Computed values

1. Ag4PbSiS6 (space group Cm, No. 8): r²SCAN highest zone-center phonon frequency of the computed cell 526.0 cm-1, formation energy referenced to the Cmc21 phases of Ag2PbS3 and Ag2SiS3 2.142 meV per atom
2. YCuOSe (space group P4/nmm, No. 129), at 7.5 gigapascals: N12 (remark: without LO-TO splitting) top zone-centre optical mode 555 cm-1
3. AgCuAl2Se4 (space group I-42m, No. 121): LDA atomic volume 22.1 Å³ per atom
4. MgGeN2 (space group I-42d, No. 122), (110) biaxial strain, ε_∥ = -3.6%, ε_⊥ = 0: HSE06 calculated E_g 4.51 eV; vs measured: MgGeN2 (Pna21): band gap = 4.28 eV (film, optical transmittance)
5. Li4NI (space group P4/nmm): rVV10 (remark: without LO-TO splitting) top zone-centre optical mode 708 cm-1
6. VSe (space group P-6m2, No. 187), cell parameters taken from TiSe: PBEsol D(E) averaged from about 0.2 eV below to about 0.2 eV above E_F 1.018 states/eV per atom, average Fermi velocity 2.720 10⁵ m/s
7. Ga7As6Sb (space group I-4m2, No. 119): r²SCAN cell parameter a 4.060 angstrom, c-axis length 40.05 angstrom, calculated density 5.330 g/cc, average distance from each atom to its closest neighbor 2.475 angstrom
8. In3AlPAs3 (space group R3m, No. 160), [1-100] axis strained uniaxially by +3%: HSE06 calculated smallest direct gap 0.864 eV, energy difference ΔE with respect to the unstrained lattice 6.671 meV per atom, uniaxial stress (tension positive) 2.726 GPa
9. HgGa2Se2 (space group R-3m, No. 166): r²SCAN directional harmonic mean hole mass ⟨1/m_h*⟩⁻¹ 0.389 m_e
10. Li2ZnIn2Se4S (space group Cm, No. 8): r²SCAN electron effective mass 0.21 m_e
11. high-temperature tetragonal NbPO5, (100) in-plane biaxial strain of -0.8%: PBEsol (remark: without LO-TO splitting) top zone-centre optical mode 1161 cm-1
12. Sc4As3Se (space group Cmmm, No. 65): PBEsol D(E) averaged from about 0.2 eV below to about 0.2 eV above E_F 0.239 states/eV per atom, VRH shear modulus G 60.40 GPa, VRH Young's modulus 148.8 GPa, Poisson's ratio (Hill) 0.232, longitudinal wave velocity of the polycrystalline aggregate 5.838 km/s, polycrystalline transverse sound velocity 3.449 km/s
13. ZrVBr6 (space group P-31m, No. 162), at 4.5 gigapascals: SevenNet-l3i5+D3(BJ) (machine-learned potential) atomic volume 24.8 Å³ per atom
14. Nb8TaW3 (space group C2/m): TM D(E) averaged from about 0.4 eV below to about 0.4 eV above E_F 1.087 states/eV per atom, formation energy referenced to the I4/mmm phases of Nb2W and Nb2Ta 4.680 meV per atom
15. akimotoite (MgSiO3) (space group R-3): PBEsol (remark: without LO-TO splitting) top zone-centre optical mode 776 cm-1; vs measured: highest zone-centre phonon = 802 cm⁻¹ (powder, 293 K, Raman spectroscopy)
16. K6O2Te (space group P-31m, No. 162): PBEsol (remark: doubtful) directional harmonic mean hole mass ⟨1/m_h*⟩⁻¹ 9.088 m_e
17. SiSSe (space group C2/m, No. 12), at 1 gigapascals: HSE06+D3 calculated smallest direct gap 3.674 eV
18. Sr2TiAlO6 (space group Fm-3m, No. 225): OFR2 calculated E_g 0.00 eV
19. Ti4Ni4In2BiSb (space group I-4, No. 82), (001) in-plane biaxial strain of -1.5%: r2SCAN+SOC atomic volume 17.1 Å³ per atom
20. AgPt2Ga (space group I4/mmm, No. 139): PET-OMat-S (machine-learned potential) lowest zone-center optical phonon frequency (negative if imaginary) 85.34 cm-1
21. Ba3Al2MoO9 (space group P-3m1, No. 164): PBEsol VRH shear modulus G 76.76 GPa, VRH Young's modulus 197.6 GPa, elastic stiffness c11 303.4 GPa, elastic stiffness c12 100.1 GPa, elastic stiffness c13 64.42 GPa, elastic stiffness c33 328.0 GPa
22. Sc3RhIn3Si2 (space group P-62m, No. 189): r²SCAN E_form -0.66 eV per atom
23. La4Ni3PtSi4 (space group C2, No. 5): MACE-MPA-0 (machine-learned potential) E_form -0.84 eV per atom
24. SiSn (space group P3m1, No. 156): r²SCAN lowest zone-center optical phonon frequency (negative if imaginary) 42.74 cm-1